First-principles data

Sn2TiSe4Te2 (C2/m), at 6 GPa | optB86b-vdW | DOS near E<sub>F</sub> (about ±0.2 eV) 0.418 states/eV per atom
monoclinic IrSnSe<sub>4</sub> (C2/m), ε<sub>biax</sub> = +0.8% in the (100) plane | r²SCAN+D3(BJ) (remark: without LO-TO splitting) | highest phonon wavenumber at q = 0 (without LO–TO splitting) 215 1/cm
hexagonal Ca<sub>4</sub>N<sub>2</sub>ClI (P-6m2), P = 8 GPa | DFT-HSE06 | relative volume change -10.36 %
GeSnC3 (R-3m) | rVV10 | E<sub>f</sub> 0.90 eV/atom
tetragonal K<sub>2</sub>CaCdP<sub>2</sub> (P-4m2) | DFT-r2SCAN | mass density 2.908 g/cm3 | average distance from each atom to its closest neighbor 2.981 Å | cell length a 4.665 Å | lattice constant c 7.678 Å | mean bond length between the P site and its 4 nearest neighbours 2.796 Å
orthorhombic In<sub>5</sub>As<sub>2</sub>Sb<sub>3</sub> (Imm2) | PET-OMat-S (machine-learned potential) | B<sub>0</sub> 40 GPa
orthorhombic InZrF<sub>5</sub> (Imm2) | DFT-PBEsol | B<sub>0</sub> 24 GPa
V2MoO8 (Cmm2) | DFT-HSE06 (remark: doubtful: it relaxed to a cell whose proportions differ from the given one's by over 8%) | average volume per atom 14.2 A^3/atom [expt.: volume = 13.18 Å³/atom (diffraction)]
monoclinic CaGaAlSe<sub>2</sub>S<sub>2</sub> (P2<sub>1</sub>), ε<sub>biax</sub> = -1.6% in the (010) plane | DFT-r2SCAN | cell length a 6.859 Å | b-axis lattice constant 7.713 Å | lattice constant c 6.865 Å | mass density 3.557 g/cm3 | average distance from each atom to its closest neighbor 2.366 Å | longest center-to-vertex distance in the Ga coordination polyhedron 2.416 Å
Sc2TiAl (Fm-3m) | DFT (LDA) | magnetic moment per atom 0.61 μB/atom
CuPt (P4/nmm) | DFT-r2SCAN | DOS near E<sub>F</sub> (about ±0.2 eV) 0.717 states/eV per atom | average electron speed at the Fermi level 4.778 10⁵ m/s
orthorhombic Sr<sub>2</sub>MgBi<sub>2</sub> (Cmc2<sub>1</sub>) | DFT-PBEsol | CBM effective mass 0.05 m_0
trigonal BaZrAs<sub>2</sub>O<sub>8</sub> (P-3) | DFT-HSE06 | CBM effective mass 0.76 m_0
tetragonal LaSn<sub>2</sub> (I4<sub>1</sub>/amd) | DFT-PBEsol | E<sub>f</sub> -0.60 eV/atom
orthorhombic Tl<sub>2</sub>ICl (Amm2), ε<sub>biax</sub> = +0.5% in the (001) plane | DFT-HSE06 | computed min. direct gap 2.347 eV
trigonal Sr<sub>2</sub>MgS<sub>3</sub> (P-3m1) | DFT-r2SCAN | mass density 3.407 g/cm3 | average distance from each atom to its closest neighbor 2.849 Å | cell length a 4.077 Å | lattice constant c 10.01 Å | mean bond length between the Sr site and its 6 nearest neighbours 2.970 Å
tetragonal Li<sub>4</sub>CaN<sub>2</sub> (I4<sub>1</sub>/amd) | DFT-HSE06 | computed bandgap 2.32 eV
rhombohedral Hf<sub>2</sub>Cr<sub>3</sub>Mn (R-3m) | DFT-PBEsol | computed bandgap 0.00 eV
Mg2SnGeAs4 (I-4) | DFT-PBEsol | B<sub>0</sub> 54 GPa
MgZrPbO5 (P-1) | DFT-PBEsol | E<sub>f</sub> -2.26 eV/atom
orthorhombic AuCuSb<sub>2</sub> (Amm2) | HISS+SOC | computed bandgap 0.00 eV
wurtzite zinc telluride, applied [1-100]–[11-20] shear of +3.38% | SCAN+rVV10 | strain energy 2.429 meV atom⁻¹ | τ<sub>shear</sub> 0.882 GPa
trigonal Ta<sub>2</sub>CrRh<sub>9</sub> (P-3m1) | PET-OMat-S (machine-learned potential) (remark: without LO-TO splitting) | highest phonon wavenumber at q = 0 (without LO–TO splitting) 246 1/cm
rhombohedral CaGeIn<sub>4</sub>Se<sub>8</sub> (R3m) | SevenNet-0 (machine-learned potential) | B<sub>0</sub> 40 GPa
tetragonal titanium orthosilicate (I-4m2) | DFT-PBEsol | average volume per atom 10.0 A^3/atom
trigonal GaB<sub>2</sub>NSb<sub>2</sub> (P3m1), in the unit cell of GaB<sub>2</sub>NAs<sub>2</sub> | DFT-HSE06 | computed bandgap 0.00 eV
rhombohedral lanthanum orthoferrite, -3% strain applied along the [0001] axis | DFT-r2SCAN | average volume per atom 12.0 A^3/atom [expt.: unstrained LaFeO3 (Pnma): volume = 12.11 Å³/atom (diffraction)]
Nb2PtAl3 (Cmmm) | DFT-HSE06 (remark: without LO-TO splitting) | highest phonon wavenumber at q = 0 (without LO–TO splitting) 344 1/cm
monoclinic Ca<sub>3</sub>MgPBiI<sub>2</sub> (Pm) | DFT-r2SCAN (remark: doubtful) | one-third of the trace of the high-frequency dielectric tensor 6.109 | orientationally averaged refractive index in the long-wavelength limit 2.472
orthorhombic SrMg<sub>2</sub>BiSb (Cmcm) | PET-OMAD-S (machine-learned potential) (remark: doubtful: the cell and its end members may not have kept one structure) | alloy formation enthalpy from the I4/mmm parent compounds SrMg<sub>2</sub>Bi<sub>2</sub> and SrMg<sub>2</sub>Sb<sub>2</sub> 2.343 meV atom⁻¹
tetragonal NiAg<sub>2</sub>In (I4/mmm), in the unit cell of AuAg<sub>2</sub>In | HISS (remark: doubtful) | lowest zone-center optical phonon frequency (negative if imaginary) -116.9 1/cm
Ti2VSi2 (P4/mbm) | DFT-r2SCAN | E<sub>f</sub> -0.75 eV/atom